{"compound": "CsPbI3", "space_group": "I4/mcm", "method": "DFT (LDA)", "volume [Å³/atom]": 45, "experiment": "CsPbI3 (Pnma): volume 44.51 Å³/atom (295 K, diffraction)"}
{"compound": "trigonal Pb4SSe2Te", "space_group": "P3m1", "method": "DFT-PBEsol", "formation energy [eV/atom]": -0.3}
{"compound": "trigonal In3As2P", "space_group": "P3m1", "method": "DFT (LDA)", "formation energy [eV/atom]": -0.2}
{"compound": "Hg2Ga2SSe3", "space_group": "P3m1", "method": "SevenNet-0 (machine-learned potential)", "remark": "doubtful: it includes the strain energy of another functional's geometry", "formation energy [eV/atom]": -0.1}
{"compound": "cubic AlCoMoTi", "space_group": "F-43m", "method": "DFT (r2SCAN)", "density of states within about 0.2 eV of the Fermi level [states/eV per atom]": 0.525, "mean Fermi velocity [10⁵ m/s]": 3.672, "spin polarisation near the Fermi level [%]": 22.21, "largest spin moment on one atom [μB]": 1.866}
{"compound": "GeHfO3", "space_group": "Amm2", "method": "MACE-MPA-0 (machine-learned potential)", "remark": "without LO-TO splitting", "highest zone-center phonon [cm-1]": 581}
{"compound": "orthorhombic NiPtGeSi", "space_group": "Pmn21", "method": "DFT-PBEsol", "volume [Å³/atom]": 14}
{"compound": "rhombohedral GaScO3", "space_group": "R32", "system": "at 8 GPa", "method": "DFT (LDA)", "theoretical smallest direct gap [eV]": 4.072}
{"compound": "orthorhombic PbTiBa2O6", "space_group": "Amm2", "method": "TPSS", "remark": "doubtful: it includes the strain energy of another functional's geometry", "formation energy [eV/atom]": -2.5}
{"compound": "trigonal La2O2Se", "space_group": "P-3m1", "system": "ε_biax = -0.5% in the (10-10) plane", "method": "PET-OMAD-S (machine-learned potential)", "volume [Å³/atom]": 20, "experiment": "unstrained La2O2Se (P-3m1): volume 20.44 Å³/atom (diffraction)"}
{"compound": "orthorhombic ordered AlP0.25Sb0.75", "space_group": "Pmm2", "system": "ε_biax = -1% in the (001) plane", "method": "PBE0", "theoretical band gap [eV]": 1.9}
{"compound": "tetragonal ordered Cd0.5Zn0.5Se", "space_group": "P-4m2", "method": "DFT-PBEsol", "bulk modulus [GPa]": 58}
{"compound": "W3Pt", "space_group": "Pm-3m", "system": "on the lattice of Ni3Pt", "method": "DFT-PBE", "bulk modulus [GPa]": 833}
{"compound": "tetragonal PbCu2GeS4", "space_group": "I-4", "system": "ε_biax = +2.4% in the (001) plane", "method": "PET-MAD-S 1.6 (machine-learned potential)", "remark": "without LO-TO splitting", "highest zone-center phonon [cm-1]": 327}
{"compound": "orthorhombic Hg3Cd2Se2Te3", "space_group": "Imm2", "method": "Stillinger-Weber (force field)", "volume [Å³/atom]": 31}
{"compound": "tetragonal CrNaN2", "space_group": "I-42d", "system": "ε_biax = +0.8% in the (001) plane", "method": "AM05", "magnetic moment [μB/atom]": 0.2}